Simulation summary

MACE-MPA-0 (machine-learned potential) gives HfCoNiSi₂ (I4̄m2) a Voigt–Reuss–Hill shear modulus of 86.34 GPa, an E_Hill of 222.1 GPa, a C11 of 265.8 GPa, a C12 of 104.9 GPa, a C13 of 136.8 GPa and a C33 of 273.1 GPa.
DFT-PBE gives In4P3N (P-43m) a Voigt–Reuss–Hill shear modulus of 32.40 GPa, an E_Hill of 84.06 GPa, a ΔH_mix relative to InP (F4̄3m) and InN (F4̄3m) of 95.30 meV per atom, a νH of 0.297, a Vickers hardness (empirical model) of 4.893 GPa and a polycrystalline P-wave velocity of 4.740 km/s.
PET-OMat-S (machine-learned potential) gives GaAl₅As₅P (Cm) a Voigt–Reuss–Hill shear modulus of 19.28 GPa, an E_Hill of 53.29 GPa, a highest Γ-point phonon frequency of the simulation cell of 320.7 1/cm and a ΔH_mix relative to GaAl₅As₆ (C2/m) and GaAl₅P₆ (C2/m) of 0.557 meV per atom.
PET-OMat-S (machine-learned potential) gives Fe₂PtNi (Pmmm) a Voigt–Reuss–Hill shear modulus of 84.36 GPa and an E_Hill of 218.4 GPa.
PET-OMat-S (machine-learned potential) predicts that Hf₄Zr₂CN₅ (Cm) has a Voigt–Reuss–Hill shear modulus of 143.7 GPa, an E_Hill of 360.1 GPa, a highest Γ-point phonon frequency of the simulation cell of 603.8 1/cm, a ΔH_mix relative to Hf₂ZrN₃ (C2/m) and Hf₂ZrC₃ (C2/m) of -26.57 meV per atom, a νH of 0.253 and a polycrystalline P-wave velocity of 6.198 km/s.
DFT-PBEsol gives wurtzite GaN (P63mc) a Voigt–Reuss–Hill shear modulus of 107.2 GPa, an E_Hill of 270.3 GPa, a C11 of 344.5 GPa, a C12 of 128.2 GPa, a C13 of 92.82 GPa and a C33 of 381.4 GPa. Measurements on it find a shear modulus of 118 GPa, a Young's modulus of 290 GPa, a C11 of 390 GPa (single crystal, 300 K), a C12 of 145 GPa (298 K), a C13 of 110 GPa (wurtzite, 298 K) and a C33 of 381 GPa (wurtzite, single crystal, GaN substrate).
PET-OMat-S (machine-learned potential) gives NaSc₃HgSbAs₃ (R3m) a Voigt–Reuss–Hill shear modulus of 11.92 GPa, an E_Hill of 32.72 GPa, a highest Γ-point phonon frequency of the simulation cell of 286.7 1/cm and a ΔH_mix relative to NaSc₃HgSb₄ (P4̄3m) and NaSc₃HgAs₄ (P4̄3m) of -0.861 meV per atom.
PET-OMat-S (machine-learned potential) gives YInGa3Al3N8 (Pm) a Voigt–Reuss–Hill shear modulus of 75.67 GPa, an E_Hill of 195.0 GPa, a highest Γ-point phonon frequency of the simulation cell of 718.1 1/cm and a ΔH_mix relative to In₂Ga₃Al₃N₈ (Pm) and Y₂Ga₃Al₃N₈ (Pm) of 1.712 meV per atom.
MACE-MPA-0 (machine-learned potential) predicts that Ta₂Nb₄O₁₅ (Cm) has a Voigt–Reuss–Hill shear modulus of 30.84 GPa, an E_Hill of 83.76 GPa, a highest Γ-point phonon frequency of the simulation cell of 871.6 1/cm, a ΔH_mix relative to Ta₂O₅ (Cm) and Nb₂O₅ (Cm) of -6.237 meV per atom, a νH of 0.358 and a polycrystalline P-wave velocity of 4.930 km/s.
EAM (force field) predicts that Co10AgPd3 (Pm) has a Voigt–Reuss–Hill shear modulus of 57.76 GPa, an E_Hill of 155.9 GPa, a highest Γ-point phonon frequency of the simulation cell of 291.8 1/cm, a ΔH_mix relative to Co₅Pd₂ (R3̄m) and Co₅Ag₂ (R3̄m) of 6.538 meV per atom, a νH of 0.349 and a polycrystalline P-wave velocity of 5.103 km/s.
DFT-PBEsol gives ScGaO₃ (C2/m) a Voigt–Reuss–Hill shear modulus of 65.03 GPa, an E_Hill of 170.8 GPa, a νH of 0.314, a polycrystalline P-wave velocity of 7.220 km/s and a transverse wave speed cT in a polycrystalline solid of 3.762 km/s.
DFT (LDA) gives In4PAs3 (Amm2) (remark: doubtful) a Voigt–Reuss–Hill shear modulus of 26.28 GPa, an E_Hill of 69.10 GPa, a νH of 0.315, a Vickers hardness (empirical model) of 3.969 GPa, a polycrystalline P-wave velocity of 4.199 km/s and a transverse wave speed cT in a polycrystalline solid of 2.184 km/s.
GFN1-xTB (tight binding) gives ordered WSSe₀.₇₅Te₀.₂₅ (Pm) (remark: doubtful: it relaxed to a cell whose proportions differ from the given one's by over 8%) a Voigt–Reuss–Hill shear modulus of 45.14 GPa, an E_Hill of 110.4 GPa and a νH of 0.222.
DFT-PBE predicts that Sc₂AsPO₈ (I4̄m2) has a Voigt–Reuss–Hill shear modulus of 69.58 GPa, an E_Hill of 179.5 GPa, a highest Γ-point phonon frequency of the simulation cell of 1011 1/cm, a ΔH_mix relative to ScPO₄ (I41/amd) and ScAsO₄ (I41/amd) of 4.858 meV per atom, a νH of 0.290 and a polycrystalline P-wave velocity of 7.725 km/s.
PET-OMAD-S (machine-learned potential) predicts that ordered Al₀.₅Ga₀.₅Sb (P4̄m2) has a Voigt–Reuss–Hill shear modulus of 27.87 GPa, an E_Hill of 70.01 GPa, a ΔH_mix relative to GaSb (F4̄3m) and AlSb (F4̄3m) of 3.818 meV per atom, a νH of 0.256, a polycrystalline P-wave velocity of 4.165 km/s and a transverse wave speed cT in a polycrystalline solid of 2.385 km/s.
EAM (force field) gives WAu₇ (Im3̄m) a Voigt–Reuss–Hill shear modulus of 24.64 GPa, an E_Hill of 70.56 GPa, a C11 of 178.4 GPa, a C12 of 169.0 GPa, a C44 of 61.49 GPa and a highest Γ-point phonon frequency of the simulation cell of 134.9 1/cm.
Stillinger-Weber (force field) gives Cd3HgZnTe5 (Cm) a Voigt–Reuss–Hill shear modulus of 18.80 GPa and an E_Hill of 49.45 GPa.
PET-OMat-S (machine-learned potential) gives ordered Hf₀.₈Zr₀.₂N (Immm) a Voigt–Reuss–Hill shear modulus of 134.3 GPa, an E_Hill of 341.8 GPa, a νH of 0.273, a polycrystalline P-wave velocity of 5.893 km/s, a transverse wave speed cT in a polycrystalline solid of 3.294 km/s and a Debye temperature from elastic constants of 480.3 K.
DFT-r2SCAN predicts that cubic InAs (F4̄3m) (remark: doubtful) has a Voigt–Reuss–Hill shear modulus of 28.14 GPa, an E_Hill of 72.35 GPa, a νH of 0.286, a polycrystalline P-wave velocity of 4.118 km/s, a transverse wave speed cT in a polycrystalline solid of 2.256 km/s and a Debye temperature from elastic constants of 245.2 K. Measurements on it find a shear modulus of 29.5 GPa (isotropic average of measured elastic constants), a Young's modulus of 76 GPa (polycrystal), a Poisson's ratio of 0.28 (polycrystal), a longitudinal speed of sound of 4.35 km/s, a transverse speed of sound of 2.35 km/s and a Debye temperature of 248 K (cubic, 300 K).
vdW-DF-C09 gives MgCd2Cl6 (P-31m) a Voigt–Reuss–Hill shear modulus of 13.38 GPa, an E_Hill of 34.26 GPa, a highest Γ-point phonon frequency of the simulation cell of 294.4 1/cm, a ΔH_mix relative to MgCl₂ (P3̄m1) and CdCl₂ (P3̄m1) of 4.956 meV per atom and a νH of 0.280.
EAM (force field) predicts that Fe₃CoPdNi (Amm2) has a Voigt–Reuss–Hill shear modulus of 44.91 GPa, an E_Hill of 122.2 GPa, a νH of 0.360, a polycrystalline P-wave velocity of 4.795 km/s, a transverse wave speed cT in a polycrystalline solid of 2.241 km/s and a Debye temperature from elastic constants of 327.0 K.
SevenNet-l3i5 (machine-learned potential) predicts that Ga5P4As (Cm) has a Voigt–Reuss–Hill shear modulus of 37.14 GPa, an E_Hill of 94.55 GPa, a νH of 0.273, a Vickers hardness (empirical model) of 5.608 GPa, a polycrystalline P-wave velocity of 5.282 km/s and a transverse wave speed cT in a polycrystalline solid of 2.952 km/s.
DFT-PBE predicts that ordered PbSe₀.₂Te₀.₈ (C2/m) has a Voigt–Reuss–Hill shear modulus of 24.33 GPa, an E_Hill of 60.65 GPa, a νH of 0.246, a polycrystalline P-wave velocity of 3.030 km/s and a transverse wave speed cT in a polycrystalline solid of 1.758 km/s.
MACE-MPA-0 (machine-learned potential) predicts that RuCuAl₄ (I422) has a Voigt–Reuss–Hill shear modulus of 50.02 GPa, an E_Hill of 129.8 GPa, a C11 of 157.5 GPa, a C12 of 125.7 GPa, a C13 of 51.08 GPa and a C33 of 191.9 GPa.
PET-OMAD-S+D3(BJ) (machine-learned potential) predicts that ordered Zn₀.₂₅Cd₀.₂₅Hg₀.₅I₂ (I4̄2m) has a Voigt–Reuss–Hill shear modulus of 7.84 GPa, an E_Hill of 20.82 GPa, a highest Γ-point phonon frequency of the simulation cell of 197.6 1/cm and a ΔH_mix relative to CdHgI₄ (P4̄m2) and ZnHgI₄ (P4̄m2) of -1.147 meV per atom.
GFN1-xTB (tight binding) gives Ge₅Si₇ (Cm) a Voigt–Reuss–Hill shear modulus of 40.65 GPa, an E_Hill of 104.1 GPa, a νH of 0.281 and a Vickers hardness (empirical model) of 6.139 GPa.
PET-OMat-S (machine-learned potential) gives GdInN₂ (R3̄m) a Voigt–Reuss–Hill shear modulus of 63.66 GPa, an E_Hill of 165.7 GPa, a C11 of 262.2 GPa, a C12 of 95.65 GPa, a C13 of 74.51 GPa and a C33 of 238.8 GPa.
revPBE+D3(BJ) gives ordered Cs₀.₅Li₀.₅Br₀.₂₅Cl₀.₇₅ (P4̄m2) a Voigt–Reuss–Hill shear modulus of 7.65 GPa, an E_Hill of 19.91 GPa, a highest Γ-point phonon frequency of the simulation cell of 390.9 1/cm and a νH of 0.302.
DFT-r2SCAN predicts that TaTe₄ (P4/mcc) has a Voigt–Reuss–Hill shear modulus of 23.88 GPa, an E_Hill of 59.38 GPa, a C11 of 81.15 GPa, a C12 of 20.77 GPa, a C13 of 10.43 GPa and a C33 of 101.5 GPa.
Stillinger-Weber (force field) gives Cd₁₂S₉TeSe₂ (P31m) a Voigt–Reuss–Hill shear modulus of 36.90 GPa, an E_Hill of 91.33 GPa, a highest Γ-point phonon frequency of the simulation cell of 372.7 1/cm, a ΔH_mix relative to Cd₄S₃Se (P3m1) and Cd₄S₃Te (P3m1) of 0.301 meV per atom, a νH of 0.238 and a polycrystalline P-wave velocity of 4.577 km/s.
MACE-MPA-0+D3(BJ) (machine-learned potential) gives TiSiO₄ (Cmmm) a Voigt–Reuss–Hill shear modulus of 158.1 GPa and an E_Hill of 395.1 GPa.
MACE-MPA-0 (machine-learned potential) gives ordered Ge₀.₅SiSn₀.₅C (P3m1) a Voigt–Reuss–Hill shear modulus of 46.90 GPa, an E_Hill of 123.0 GPa, a C11 of 153.6 GPa, a C12 of 68.65 GPa, a C13 of 80.66 GPa and a C33 of 236.4 GPa.